C2H8INS (P21/c): calculated and measured properties

Volume
- calculated, r²SCAN+rVV10: 11.86 Å³/atom
- expt.: 11.91 Å³/atom (150 K, diffraction)